First-principles data

compound  symmetry  case  theory  remark  V/N [Å3/atom]  observed
LiCrOS  P3m1  -  DFT (PBEsol)  not the ground state  11.9  -
paraelectric LiNbO3  R-3c  at 1.5 GPa  PET-OMat-S (machine-learned potential)  -  10.9  LiNbO3 (R-3c) at ambient pressure: volume 10.29 Å³/atom (diffraction)